DFT results

According to evGW@r²SCAN, tetragonal scheelite BiVO4 (I41/a) (+2% biaxial strain in the (001) plane) has a calculated band gap of 4.08 eV. According to HSE06 hybrid DFT, tetragonal SrLi2GeS4 (I-42m, #121) has a volume of 21.0 Å³ per atom. Measurements on SrLi2GeS4 (I-42m) find a volume of 20.73 Å³/atom (293 K, diffraction). At the PET-OMAD-S (machine-learned potential) level, orthorhombic Co2MoTa (Cmmm, #65) shows a bulk modulus of 246 GPa. According to HSE06 hybrid DFT, Na2Bi2O2SSe (P4mm) (-0.75% uniaxial strain along [001]) has a calculated band gap of 1.60 eV. According to optPBE-vdW, monoclinic ZrKPO5 (C2/c, #15) has a calculated smallest direct gap of 3.902 eV. According to GFN1-xTB (tight binding), InGa2Al3P6 (P-4m2) has a shear modulus (Hill average) of 34.61 GPa, a Young's modulus (Hill average) of 89.37 GPa, an elastic constant C11 of 123.5 GPa, an elastic constant C12 of 35.81 GPa, an elastic constant C13 of 55.29 GPa and an elastic constant C33 of 102.4 GPa. At the r²SCAN+rVV10 level, orthorhombic Zn3Ca2SrBa6 (Cmm2, #35) (-1.5% (001) biaxial strain) shows a volume of 42.1 Å³ per atom. According to PET-OMAD-S (machine-learned potential), trigonal ordered YCuGe0.5Sn0.5 (P3m1, #156) has a formation energy of -0.69 eV per atom. According to r2SCAN meta-GGA, orthorhombic AuSi (Immm, #71) has a density of states within about 0.2 eV of the Fermi level of 0.223 states/eV per atom and a mean Fermi velocity of 7.430 10⁵ m/s. At the HSE06 hybrid DFT level, triclinic PbAuAsO4 (P-1, #2) (remark: doubtful: it includes the strain energy of another functional's geometry) shows a formation energy of -1.02 eV per atom. According to MVS, orthorhombic Al2GaNAs2 (Imm2, #44) has a calculated smallest direct gap of 0.671 eV. According to GFN1-xTB (tight binding), open-framework Si (Si24) (-0.8% axial strain in the [010] direction) has a volume of 23.6 Å³ per atom. As measured, unstrained Si (Fd-3m) has a volume of 20.02 Å³/atom (298 K, diffraction). At the GGA-PBEsol level, monoclinic CuRh2Ir2 (Cm, #8) shows a density of states within about 0.4 eV of the Fermi level of 1.052 states/eV per atom, a shear modulus (Hill average) of 154.3 GPa, a Young's modulus (Hill average) of 395.7 GPa, a highest zone-centre vibration of the computed cell of 228.9 cm⁻¹, a Poisson's ratio (Hill average) of 0.282 and a longitudinal speed of sound in a polycrystal of 5.594 km/s. At the r2SCAN meta-GGA level, LuScO2S (P4mm) (on the lattice of LaScO2S) shows a lowest optical phonon at the zone centre (negative if imaginary) of 50.40 cm⁻¹, a mean electronic relative permittivity of 4.619, a long-wavelength refractive index (mean over directions) of 2.149 and a birefringence (extraordinary less ordinary index) of -0.004. According to HSE06 hybrid DFT, trigonal Zn2BeSe3 (P3m1, #156) has a formation energy of -0.85 eV per atom. According to GLLB-SC, cubic Rb2GeF6 (Fm-3m) (remark: doubtful: the pseudopotential, basis or grid may have caused an error) has a hole mass (harmonic mean over directions) of 1.121 m_e.